First-principles data

## As₄Cd₂GeSn (No. 121), neutral cadmium-on-tin antisite (Cd_Sn), 32-atom supercell
DFT-HSE06 results
density of states within about 0.4 eV of the Fermi level: 0.261 states/eV per atom

## Ag₅Cu₄ (No. 42)
DFT-HSE06 results
calculated band gap: 0.00 eV

## As₂Mn₃O₂Sr₂ (No. 139), (100) surface plane, 3.9-Å-thick slab
DFT-PBEsol results
surface energy: 1.20 J/m2

## In4P3Sb (R3m), neutral P vacancy (site 3 of 3), 32-atom cell
HISS results
calculated gap between filled and empty levels: 0.000 eV

## IrV₁₁ (No. 12), neutral vanadium vacancy (Vac_V) (site 2 of 5), V-rich environment, 24 atoms per supercell
r2SCAN+SOC results
remark: doubtful: it includes the strain energy of another functional's geometry
formation energy: 3.09 eV

## CaMgN₁₂ (No. 22)
DFT-PBEsol results
remark: doubtful
hole mass (harmonic mean over directions): 4.554 m_e

## Al₅Co₂Ni (No. 107), (100) surface plane, 4.0-Å-thick slab
r2SCAN+rVV10 results
calculated band gap: 0.00 eV

## Cu3In (Immm)
DFT-r2SCAN results
density of states within about 0.4 eV of the Fermi level: 0.261 states/eV per atom

## CaF₅Ti (No. 15), sulfur-on-fluorine substitution (S_F) (site 1 of 3), substituted fraction x = 1/20
DFT-r2SCAN results
net spin moment of the cell: 3 μB
largest spin moment on one atom: 0.750 μB

## Hf₃Se₂ (No. 139)
HSE03 results
density of states within about 0.2 eV of the Fermi level: 0.266 states/eV per atom

## ClSbSe (No. 156), freestanding sheet, 2-layer stack
rVV10 results
remark: doubtful
electron affinity: 4.63 eV

## cadmium(II) sulfide (No. 160), (112̄0) surface plane, 4.1-Å-thick slab
GAM results
ionization energy: 6.14 eV
measured: CdS (phase not stated): ionisation energy 7.26 eV (photothreshold)

## BaGe₆Ir₄ (No. 121), neutral germanium vacancy (V_Ge) (site 1 of 2), 33-atom supercell
DFT-PBEsol results
density of states within about 0.4 eV of the Fermi level: 0.273 states/eV per atom

## Al₃CrO₈Zn₂ (No. 166), cobalt-on-chromium substitution (Co_Cr), substituted fraction x = 1/4
DFT-HSE06 results
remark: doubtful: the run may have ended in a false, metastable or unconverged electronic or spin state
lattice constant a: 5.733 Å
lattice constant c: 14.23 Å
mean distance from the doped site to its 6 nearest neighbours: 1.986 Å
change in volume per atom: 0.056 %

## Al₃B₂Ru₄ (No. 123), neutral aluminum vacancy (V_Al) (next to 2 Al, 4 B and 8 Ru), 36-atom supercell
DFT-r2SCAN results
density of states within about 0.4 eV of the Fermi level: 0.397 states/eV per atom

## PSc₃ (No. 62)
DFT-r2SCAN results
density of states within about 0.4 eV of the Fermi level: 0.900 states/eV per atom

## Ag2In2GeSe6 (Cc), Bi substituting for Ge, 1 in 4
r2SCAN+D3(BJ) results
remark: doubtful: it includes the strain energy of another functional's geometry
substitution energy: 1.84 eV

## Cu₂GeTe₄Tl₂ (No. 42), (110) surface plane, 4.1-Å-thick slab
HISS results
ionization energy: 5.67 eV

## HfS₂SnTe₂ (No. 74), antimony-on-tellurium substitution (Sb_Te), substituted fraction x = 1/8
rev-vdW-DF2 results
density of states within about 0.4 eV of the Fermi level: 0.368 states/eV per atom

## AlRu₄Ti₃ (No. 139), (100) surface plane, 4.3-Å-thick slab
r2SCAN+D3(BJ)-ATM results
work function: 4.54 eV

## TaMo10 (C2/m), (100) surface, 16.8 Å film
DFT-r2SCAN results
mean distance to the nearest neighbour: 2.643 Å
distance between the film's outermost nuclei: 15.98 Å

## AlGa₂N₄Y (No. 25)
DFT-PBEsol results
shear modulus (Hill average): 59.20 GPa
Young's modulus (Hill average): 157.8 GPa
Poisson's ratio (Hill average): 0.332

## Pd₁₆ScZr (No. 12)
DFT-HSE06 results
calculated band gap: 0.00 eV

## cubic rubidium nickel trifluoride (No. 221), iron-on-nickel substitution (Fe_Ni), substituted fraction x = 1/6
DFT-PBEsol results
remark: doubtful: the moment doesn't fit the electron count, so bands are partly filled on this k-mesh
net spin moment of the cell: 2.415 μB
largest spin moment on one atom: 3.545 μB

## Fe2AgS3 (P21/c), (001) surface, 10.6 Å film
DFT-PBEsol results
remark: doubtful
work function: 5.17 eV

## kesterite-type CZGS, cobalt-on-germanium substitution (Co_Ge), substituted fraction x = 1/5
DFT-r2SCAN results
calculated widest gap near the Fermi level: 0.879 eV
calculated gap between filled and empty levels: 0.000 eV
measured: undoped Cu2ZnGeS4 (I-4): band gap 2.25 eV (single crystal, spectroscopic ellipsometry at room temperature)

## TaW5Mo (Fmm2), (100) surface, 7.9 Å film
r2SCAN+SOC results
density of states within about 0.2 eV of the Fermi level: 0.766 states/eV per atom

## silicon dioxide (No. 5)
DFT-HSE06 results
calculated widest gap near the Fermi level: 7.488 eV
calculated gap between filled and empty levels: 7.488 eV
measured: SiO2 (amorphous, fused silica): band gap 9.0 eV (298 K)

## SnVW (No. 139), titanium-on-vanadium substitution (Ti_V), substituted fraction x = 1/10
optB88-vdW results
remark: doubtful: it includes the strain energy of another functional's geometry
substitution energy: -0.25 eV

## Cl₄Cs₂I₂Te (No. 139), neutral tellurium vacancy (V_Te), vs. pure elements, 36 atoms/cell
r2SCAN+rVV10 results
remark: doubtful: it includes the strain energy of another functional's geometry
formation energy: 4.87 eV

## BiCY₃ (No. 127)
SG4 results
density of states within about 0.2 eV of the Fermi level: 0.666 states/eV per atom

## Ga₂MgY₂ (No. 127), (100) surface plane, 11.0-Å-thick slab
DFT-PBEsol results
surface energy: 1.44 J/m2